First-principles data

HSE06 gives zinc-blende GaSb in F-43m a calculated minimum direct band gap of 0.74 eV. Measurements on it find a band gap of 0.8 eV (80 K, optical absorption edge).

r²SCAN predicts that grossular (Al2Ca3Si3O12) has a tensile modulus (isotropic) of 271 GPa, an effective isotropic Poisson ratio of 0.237, a stiffness matrix element C11 of 327 GPa, a stiffness matrix element C12 of 93.9 GPa, a stiffness matrix element C13 of 93.9 GPa and a stiffness matrix element C33 of 327 GPa. In experiments on it, the Poisson's ratio is 0.24 (grossular), the C11 is 321.7 GPa (grossular, garnet, single crystal, 298 K, 99 mol% grossular) and the C12 is 91 GPa (295 K, Brillouin scattering).

RPBE predicts that rock-salt rubidium fluoride in Fm-3m, cubic has a high-frequency relative permittivity of 1.96. Experiment gives it an electronic permittivity of 1.9 (NaCl type, infrared reflectivity oscillator fit).

rev-vdW-DF2 predicts that wolframite indium tantalate in P2/c, monoclinic has a ΔHf of -2.50 eV atom⁻¹.

optB88-vdW gives KCN (potassium cyanide) in Pmmn, orthorhombic (remark: in the model cell's axes, which needn't be the real crystal's) a stiffness matrix element C11 of 29.6 GPa, a stiffness matrix element C12 of 3.1 GPa, a stiffness matrix element C13 of 23.2 GPa, a stiffness matrix element C33 of 44.2 GPa, a stiffness matrix element C44 of 2.6 GPa and a stiffness matrix element C66 of 4.0 GPa.

revPBE+D3 gives CdSb (cadmium antimonide) in Pbca, orthorhombic a V/N of 28.1 Å^3/atom. Experiment gives CdSb (Pbca) a volume of 28.46 Å³/atom (diffraction).

HSE06 predicts that chalcopyrite copper indium telluride has a Debye temperature TD of 203 K. In experiments on it, the Debye temperature is 195 K (chalcopyrite).

r²SCAN+rVV10 predicts that rock-salt AgF in Fm-3m has a ΔHf of -1.14 eV atom⁻¹. Experiment gives AgF (Fm-3m) a formation enthalpy of -48.5 kcal/mol (NaCl type, 298 K).

OFR2 predicts that Heusler Rh2CuSn in Fm-3m has a cell parameter a of 6.131 Å. Experiment gives Rh2CuSn (Fm-3m) a = 6.146 Å (Heusler).

optB86b-vdW gives InTlP2Se6 in P-1, triclinic a V/N of 26.5 Å^3/atom. Measurements on it find a volume of 26.06 Å³/atom (175 K, diffraction).

HSEsol predicts that CeN in Fm-3m has a calculated band-gap energy of 0.00 eV. In experiments on it, the band gap is 0 eV (a metal, no gap).

PBE predicts that aragonite (calcium carbonate) (remark: of the electrons alone, at long wavelengths) has a RI of 1.69 and a birefringence of 0.174. Measurements on it find a refractive index of 1.632 (aragonite, at 589 nm, mean over directions) and a size of the birefringence of 0.155 (aragonite, at 589 nm, biaxial, gamma minus alpha).

BLYP gives InSb2Se4Br in C2/m, monoclinic (remark: it relaxed far from the starting structure) a cell parameter a of 29.327 Å, a cell parameter along the b axis of 4.180 Å, a unit-cell edge length c of 21.885 Å and a unit cell parameter beta of 141.65 deg. In experiments on InSb2Se4Br (C2/m), a = 20.772, b = 4.002, c = 11.939 Å (293 K, X-ray diffraction, on the paper's own axes).

OFR2 predicts that Tl6SeI4 in P4/mnc has a cell parameter a of 9.110 Å and a unit-cell edge length c of 9.667 Å. Experiment gives Tl6SeI4 (P4/mnc) a = 9.18, c = 9.68 Å.

revPBE gives CuH (copper hydride) in P6_3mc, hexagonal a V/N of 8.3 Å^3/atom. Experimentally, CuH (P63mc) has a volume of 8.36 Å³/atom (diffraction).

r²SCAN+U, at 300 K with vibrations predicts that MnWO4 (manganese tungstate) in P2/c, monoclinic has a V/N of 11.7 Å^3/atom. In experiments on it, the volume is 11.58 Å³/atom (diffraction).